Simulation summary

Li16TaNbP8O in R3, +1.5% biaxial strain in the (0001) plane by PBEsol => volume 16 Å³/atom
cubic SrTiO3 in Pm-3m, +1.5% biaxial strain in the (001) plane by HSE06 => theoretical smallest direct gap 3.650 eV; vs experimental value: unstrained SrTiO3 (cubic perovskite, Pm-3m): smallest direct gap = 3.77 eV (single crystal, 300 K, spectroscopic ellipsometry)
InGa3Se2S2 in P3m1, at 1.5 GPa by SevenNet-0+D3(BJ) (machine-learned potential) => volume 23 Å³/atom
Al₃PAsSb in Cm, fixed Ga₃PAsSb cell by PBE+D3(BJ) => theoretical band gap 0.9 eV
ordered Ge₀.₇Si₀.₃ in R3m, biaxially strained by -3% in the (0001) plane by HSE06 => theoretical band gap 0.7 eV
TaWCo6 in P-6m2, +0.75% biaxial strain in the (0001) plane by PBE => density of states within about 0.2 eV of the Fermi level 0.912 states/eV per atom
SiO₂ in Ima2, biaxially strained by +1.6% in the (001) plane by PET-MAD-S 1.6 (machine-learned potential) => energy relative to the unstrained cell 3.917 meV/atom, mean in-plane stress, positive in tension 2.117 GPa
Co3Pd2Ni3 in Pm by PBE => formation energy 0.1 eV/atom
ordered Sn₀.₂₅Ge₀.₇₅Se in Pm by r2SCAN+rVV10 => theoretical band gap 0.8 eV
AgCuNiSn in F4̄3m by PET-MAD-S 1.6 (machine-learned potential) => volume 15 Å³/atom
beta-Si₃N₄ in P6₃/m, initial symmetry P63/m by PBE0@PBE => theoretical band gap 6.5 eV; vs experimental value: Si3N4 (amorphous): band gap = 5.0 eV (298 K)
Pt₂Ga in P6̄2m by PBE => density of states within about 0.2 eV of the Fermi level 0.479 states/eV per atom